| compound | space group | case | theory | remark | result | experiment |
|---|---|---|---|---|---|---|
| Cr2S2ClI | Pmm2, #25 | - | r²SCANh | - | calculated band gap 1.35 eV | - |
| ZrTiSi2 (zirconium titanium silicide) | Pmm2, #25 | - | SCAN | doubtful: it includes the strain energy of another functional's geometry | formation energy -0.52 eV/atom | - |
| Nb-Co-Al compound Nb3Co2Al3 | P-62m, #189 | - | optB88-vdW | - | net magnetic moment 0.22 μB/atom | - |
| Ba2Ag2Pd2Sb3 (barium silver palladium antimonide) | I-4m2, #119 | - | OFR2 | - | volume 26.5 Å³/atom | - |
| TlVBr6 | F-43m | - | LDA+U | - | volume 28.9 Å³/atom | - |
| SnZnAg2Se3Te | Cm, #8 | - | HSE06 | - | volume 27.9 Å³/atom | - |
| BiScSb2S3Te3 | Pm, #6 | - | MN12-SX | - | calculated smallest direct gap 1.207 eV; median energy of the optical transitions 3.065 eV | - |
| Ga2B2N3As | P3m1, #156 | - | r²SCAN | - | density of states within about 0.2 eV of the Fermi level 0.219 states/eV per atom | - |
| NbInP2O8 | C2/m, #12 | pressurized to 3 GPa | Hartree-Fock | - | median energy of the optical transitions 16.04 eV | - |
| SmMnGe (samarium manganese germanide) | P4/nmm, #129 | - | GGA-PBEsol | - | density 8.011 g/cm³; mean distance to the nearest neighbour 2.635 Å; lattice constant a 3.951 Å; lattice constant c 7.381 Å; mean distance from the Mn site to its 4 nearest neighbours 2.452 Å | a = 4.134 Å (powder diffraction) |
| Ni-Cu-Al compound NiCu2Al4 | Cmmm, #65 | with the lattice vectors of IrCu2Al4 | r²SCAN | - | density of states within about 0.2 eV of the Fermi level 0.192 states/eV per atom; shear modulus (Hill average) 72.53 GPa; Young's modulus (Hill average) 177.6 GPa; Poisson's ratio (Hill average) 0.224; longitudinal speed of sound in a polycrystal 6.478 km/s; transverse speed of sound in a polycrystal 3.862 km/s | - |
| BaSrAu2O8 | P1 | - | HSE06 | - | calculated smallest direct gap 2.097 eV | - |
| Y2Bi4O9 | C2/m | - | EV93 | - | mean electron effective mass 1.15 m_e | - |
| MgBaAsH | P4/nmm, #129 | - | r²SCAN | - | elastic Debye temperature 292.6 K | - |
| NiAs-type barium oxide | - | - | LDA | - | calculated smallest direct gap 2.330 eV | BaO (NaCl type, Fm-3m): smallest direct gap = 3.98 eV (single crystal, 2 K, direct gap at X point) |
| Cs2Ag2ZrSe4 (cesium silver zirconium selenide) | C222, #21 | - | optB88-vdW | - | volume 32.1 Å³/atom | - |
| CaSn2Zn3O6 (calcium tin zinc oxide) | P4mm, #99 | - | HSE06+D3(BJ) | doubtful: it includes the strain energy of another functional's geometry | formation energy -1.44 eV/atom | - |
| Ti-V-Mo compound Ti2VMo2 | R-3m, #166 | - | GGA-PBEsol | - | bulk modulus 184 GPa | - |
| Mn2B (dimanganese boride) | Fddd, #70 | shear strain of +2.4% between the [001] and [100] directions | r²SCAN-L | - | calculated band gap 0.00 eV | unstrained Mn2B (phase not stated): band gap = 0 eV (a metal, no gap) |
| TiCo6Si5 (titanium cobalt silicide) | Cmmm, #65 | - | GGA-PBEsol | - | longest distance from Ti to its first shell of neighbours 2.800 Å | - |
| Nb-Co-Cu compound NbCoCu4 | F-43m, #216 | (001) biaxial strain, ε = -3% | r²SCAN | - | density 9.483 g/cm³; mean distance to the nearest neighbour 2.402 Å; shortest distance from Nb to its first shell of neighbours 2.696 Å; longest distance from Nb to its first shell of neighbours 2.850 Å; strain normal to the (001) plane 2.683 % | - |
| Zn2HgTe3 (zinc mercury telluride) | P1, #1 | under uniaxial strain of -2.4% in the [001] direction | HSE06 | - | calculated smallest direct gap 0.777 eV; energy relative to the unstrained cell 3.035 meV/atom; uniaxial stress, positive in tension -1.437 GPa | - |
| CoPt2Pd | P4/mmm | spins up-down-up-down | LDA | - | net magnetic moment 0.00 μB/atom | - |
| Hf-Ti-Cu compound Hf2Ti2Cu3 | P3m1, #156 | - | HISS | - | volume 16.2 Å³/atom | - |
| O2BrF | Cc, #9 | pressurized to 3 GPa | DD-RSH-CAM | - | calculated band gap 6.06 eV | - |
| Ca2LuRuO6 (calcium lutetium ruthenium oxide) | C2/m, #12 | - | vdW-DF-C09 | - | largest spin moment on one atom 1.713 μB | - |
| ScInAl2N4 (scandium indium aluminum nitride) | Cmmm, #65 | - | HSE06 | - | calculated smallest direct gap 3.660 eV | - |
| Cs-Rb-Cu-Sn compound CsRb3Cu2Sn2 | Pm, #6 | - | PET-OMAD-S (machine-learned potential) | - | bulk modulus 13 GPa | - |
| Ni5PdGe3 (nickel palladium germanide) | Amm2, #38 | - | HSE06 | doubtful: it relaxed to a cell whose proportions differ from the given one's by over 8% | formation energy -0.40 eV/atom | - |
| In-Co-Ni compound In2CoNi9 | P4/mmm, #123 | - | GGA-PBEsol | - | volume 11.8 Å³/atom | - |
| Co-Ir-Ni-Cu compound CoIrNi2Cu2 | C2/m, #12 | - | MACE-MPA-0 (machine-learned potential) | - | bulk modulus 195 GPa | - |
| Ce-Co-Al compound CeCo2Al3 | P6/mmm, #191 | - | LDA+SOC | - | calculated band gap 0.00 eV | - |